First-principles data

## SnGeS₂Se₂, nanosheet
DFT (r2SCAN) results
remark: doubtful
ionization potential: 6.5 eV

## ordered AlAs₀.₅P₀.₅(112̄0) surface [P3m1], 7.9 Å film
DFT-LDA results
ionization potential: 5.8 eV

## SnGeSi4 [Imm2], (010) surface, 4.0 Å film, hydrogen-capped
DFT (PBEsol) results
ionization potential: 4.8 eV

## Cs3HF2 [Immm], (001) surface, 6.4 Å film
DFT-LDA results
ionization potential: 3.4 eV

## ordered InAs₀.₇₅Sb₀.₂₅(112̄0) surface [P3m1], 8.9 Å film
PBE+D3(BJ) results
ionization potential: 4.9 eV

## ordered Sn₀.₇₅Si₀.₂₅(112̄0) surface [P3m1], 8.8 Å film, hydrogen-capped
DFT (PBE) results
ionization potential: 4.8 eV

## Sb₂Se₃ [Pnma], nanosheet, 1 layer
rev-vdW-DF2 results
ionization potential: 5.4 eV
observed: Sb2Se3 (orthorhombic, Pbnm setting, Pnma): ionisation energy = 5.13 eV ((100) face, XPS valence band edge and secondary electron cut-off)

## ZrO₂, (100) surface slab, about 9 Å thick
hybrid DFT (HSE06) results
ionization potential: 6.0 eV

## Bi₂Sb₂SeTe₅ [C2/m], nanosheet, 2 layers
DFT-LDA results
ionization potential: 5.2 eV

## scotlandite (PbSO₃), (0 1 0) surface, 5.3 Å film
DFT (r2SCAN) results
ionization potential: 6.4 eV

## Cs₃BrI₂(1 1 0) surface [P4/mmm], 9.4 Å film
RPBE results
ionization potential: 4.9 eV

## NaZnSb, (100) surface slab, about 9 Å thick
DFT (PBE) results
ionization potential: 3.5 eV

## ordered MgS₀.₆Se₀.₄(0 1 0) surface [Cm], 8.2 Å film
DFT (PBEsol) results
ionization potential: 6.3 eV

## Ge₅Si(112̄0) surface [P3m1], 6.0 Å film, hydrogen-capped
hybrid DFT (HSE06) results
ionization potential: 5.1 eV

## ordered As₂S₁.₅Se₁.₅ [Cm], nanosheet, 3 layers
r2SCAN+rVV10 results
remark: doubtful
ionization potential: 5.0 eV

## ordered Cd₀.₅Zn₀.₅S, (112̄0) surface slab, about 8 Å thick (on the ordered crystal's own axes), with O for the outermost S
DFT (PBEsol) results
ionization potential: 5.9 eV

## In₃P₂Sb(1 0 0) surface [I4̄m2], 4.3 Å film
PW91 results
ionization potential: 4.7 eV

## Ca₂PbO₄(0 1 0) surface [Pbam], 14.9 Å film
HSE06@PBE results
ionization potential: 6.2 eV

## ordered Zr₀.₅Ti₀.₅O₂(1 0 0) surface [I4̄m2], 7.8 Å film
DFT (PBE) results
ionization potential: 6.8 eV

## SnSb₂Te₄, Bi-for-Sb substitution (BiSb) in a sheet, 1 in 8
rSCAN results
ionization potential: 5.1 eV

## TlSbTe2 [R-3m], (11-20) surface, 9.0 Å film
DFT (PBE) results
ionization potential: 4.6 eV

## ordered Ge₀.₅Si₀.₅O₂(0 1 0) surface [Cmmm], 15.3 Å film
DFT-LDA results
ionization potential: 8.0 eV

## Li₂HOI(0 0 1) surface [Pnma], 9.7 Å film
HSE06@PBE results
ionization potential: 6.5 eV

## rhombohedral Bi₂Se₃, nanosheet, 2 layers
PBEsol+D3 results
ionization potential: 5.4 eV

## zinc-blende ZnSe [F-43m], (110) surface, 15.9 Å film
HSE06@PBE results
ionization potential: 6.3 eV
observed: ionisation energy = 6.82 eV ((110) face)

## Li₂ScInO₄(1 0 0) surface [I4̄m2], 6.4 Å film
hybrid DFT (HSE06) results
ionization potential: 6.0 eV

## ordered In₀.₅Ga₀.₅As(112̄0) surface [P3m1], 6.2 Å film
DFT (r2SCAN) results
ionization potential: 5.5 eV

## Cd₂P₃Cl(0 0 1) surface [C2/c], 11.3 Å film
HSE06@PBE results
ionization potential: 5.4 eV

## cubic BaCl₂(1 1 1) surface [Fm3̄m], 17.1 Å film
DFT (PBEsol) results
ionization potential: 7.1 eV

## 2H-WS₂ [P6₃/mmc], nanosheet, 3 layers
DFT-LDA results
ionization potential: 5.5 eV
observed: WS2 (R3m): ionisation energy = 5.74 eV (film, 1 layer)

## Si2CGe [P3m1], (11-20) surface, 3.5 Å film
optB86b-vdW results
ionization potential: 4.6 eV

## Al₃AsSb₂(0 1 0) surface [Imm2], 12.7 Å film
hybrid DFT (HSE06) results
ionization potential: 5.3 eV